First-principles data

Mg2GeO4 (space group Fd-3m); DFT (PBEsol); lowest optical phonon frequency at Γ (imaginary shown as negative): 204.2 cm^-1; average electronic part of the relative permittivity: 3.380; n$_{avg}$ (long-wavelength limit, mean over directions): 1.839; birefringence (n$_e$ − n$_o$): 0.000; vs measured: refractive index = 1.769 (powder, at 589 nm, grain immersion in white light)
BN (boron nitride) (space group Fmm2); GW (G0W0@PBEsol); computed minimum direct band gap: 6.226 eV; vs measured: BN (hexagonal layered, P63/mmc): smallest direct gap = 6.36 eV (film, 300 K, photocurrent excitation spectroscopy)
zirconium tin sulfide (ZrSnS$_4$) (space group P$\bar{3}$m1); DFT (PBE); electron band mass: 0.48 mₑ
HfTaSi$_2$O$_8$ (space group C2/m), biaxially strained by -0.75% in the (100) plane; PBE+D3(BJ); computed bandgap: 0.00 eV
Cd$_2$Zn$_8$S$_8$TeSe (space group Pm), -0.75% axial strain in the [100] direction; DFT (PBEsol); longest S bond length in the first coordination shell: 2.518 Å; average transverse strain: 0.223 %
WSeO$_6$ (space group P4/mmm), constrained to the WMoO$_6$ lattice; DFT (PBE); computed bandgap: 0.00 eV
GeSi7 (space group R3), +1.6% biaxial strain in the (0001) plane; r2SCAN meta-GGA; E$_{strained}$ − E$_{unstrained}$: 5.861 meV/atom; average in-plane stress (tensile positive): 3.079 GPa
PtS$_2$ (platinum(IV) sulfide), two-dimensional crystal; HSE06 hybrid DFT; ionization potential (IP): 6.98 eV
Zn$_5$SSe$_3$Te (space group Imm2), biaxially strained by -0.8% in the (001) plane; PET-OMAD-S (machine-learned potential); cell volume per atom: 22.6 Å^3/atom
TaNb2B2 (space group P4/mbm), +4.5% biaxial strain in the (001) plane; DFT (PBE); electronic DOS in a window of about ±0.2 eV centered on the Fermi energy: 0.351 states/eV per atom; E$_{strained}$ − E$_{unstrained}$: 76.86 meV/atom; average in-plane stress (tensile positive): 19.51 GPa
Au$_4$CuIn$_2$Sn intermetallic (space group Pmm2); r2SCAN meta-GGA; electronic DOS in a window of about ±0.2 eV centered on the Fermi energy: 0.329 states/eV per atom
cesium copper bromide (CsCu$_2$Br$_3$) (space group Cmcm); vdW-DF2 (remark: doubtful: it relaxed to a cell whose proportions differ from the given one's by over 8%); computed bandgap: 1.74 eV; vs measured: optical gap = 3.89 eV (powder, photoluminescence excitation peak at room temperature)